compound & symmetry & case & theory & remark & result & measured \\
\hline
orthorhombic InGaP2 & Fdd2 & - & GGA-PBEsol & - & energy per atom referenced to the Pmn21 atomic arrangement -7.955 meV atom⁻¹ & - \\
tetragonal Gd2AuSn4 & P-4m2 & ε_[100] = -2.4%, uniaxial & GGA-PBEsol & - & volume 25.3 Å3/atom & - \\
ZrSi5C4Ge2 & Pmm2 & - & AM05 & - & calculated band gap Eg 0.00 eV & - \\
trigonal ScAlN2 & P3m1 & - & DFT-LDA & - & calculated band gap Eg 3.21 eV & - \\
monoclinic Ta2As3P & Cm & ε_[001] = +2%, uniaxial & GGA-PBE & without LO-TO splitting & highest-frequency Γ mode without LO–TO splitting 331 1/cm & - \\
trigonal Pb5SiC2 & P3m1 & ε_biax = +0.75% in the (0001) plane & GGA-PBEsol & - & εzz (z normal to the (0001) plane) -0.400 % & - \\
monoclinic Hf2TaTiO8 & Pm & - & MACE-MPA-0 (machine-learned potential) & - & lowest Γ-point phonon frequency excluding acoustic modes (imaginary reported as negative) 65.07 1/cm & - \\
monoclinic Al3InN4 & Cm & ε_[010] = +0.75%, uniaxial & GGA-PBEsol & - & volume 11.7 Å3/atom & - \\
hexagonal WMoS2Se2 & P-6m2 & ε_biax = -1% in the (0001) plane & PBE+D3(BJ) & - & εzz (z normal to the (0001) plane) 0.368 % & - \\
Cd3SSeTe & P3m1 & - & mBJ & - & calculated minimum direct band gap 1.219 eV & - \\
trigonal TiSiC2 & P3m1 & ε_biax = +3% in the (0001) plane, all other strains zero & GGA-PBEsol & - & lowest Γ-point phonon frequency excluding acoustic modes (imaginary reported as negative) 113.2 1/cm; ⟨ε∞⟩ 12.79; zero-frequency electronic refractive index (directional average) 3.577 & - \\
hexagonal tin antimonide & P6/mmm & at p = 3 GPa & DFT-LDA & - & DOS within ~0.2 eV of EF 0.474 states/eV per atom; mean Fermi speed 14.20 10⁵ m/s & - \\
trigonal VSi2C3 & P3m1 & - & SevenNet-l3i5 (machine-learned potential) & - & volume 10.8 Å3/atom & - \\
CrFeRh4Ge2 & R-3m & - & GGA-PBE & doubtful: it includes the strain energy of another functional's geometry & enthalpy of formation -0.26 eV per atom & - \\
CdHgZn2S4 & P3m1 & P3m1 order with 10% unlike pairs & HSE06@PBE & - & calculated band gap Eg 1.28 eV & - \\
monoclinic HfSi3O8 & C2 & ε_[001] = -0.8%, uniaxial & WC & doubtful & harmonic mean of the directional hole effective masses 2.774 m0 & - \\
monoclinic Ti2GeSi3 & C2 & - & DFT-LDA & - & volume 14.0 Å3/atom & - \\
monoclinic SnSi3O8 & P2/m & - & revPBE & - & harmonic mean of the directional hole effective masses 1.481 m0 & - \\
niobium diselenide & - & ultrathin sheet & GGA-PBE & - & workfunction 5.54 eV & - \\
tetragonal Fe3Ni5Zn2 & P4/mmm & +4.5% [100]/[001] shear strain & GGA-PBE & - & DOS within ~0.2 eV of EF 0.595 states/eV per atom; spin polarisation of the electronic states near the Fermi level -37.34 %; maximum atom-resolved spin moment 2.680 μ_B; energy relative to the unstrained structure 8.389 meV atom⁻¹; shear stress component 5.129 GPa & - \\
hexagonal GdFe4Al & P6/mmm & - & PBE+U & - & volume 15.1 Å3/atom & - \\
trigonal Ge2Si & P3m1 & ε_biax = +3% in the (0001) plane & Tersoff (force field) & - & volume 22.8 Å3/atom & - \\
hexagonal ScB7P8 & P-6m2 & - & vdW-DF-cx & doubtful: it includes the strain energy of another functional's geometry & enthalpy of formation 0.28 eV per atom & - \\
MnS & Fm-3m & - & GGA-PBEsol & not the ground state & volume 15.2 Å3/atom & volume 17.82 Å³/atom (diffraction) \\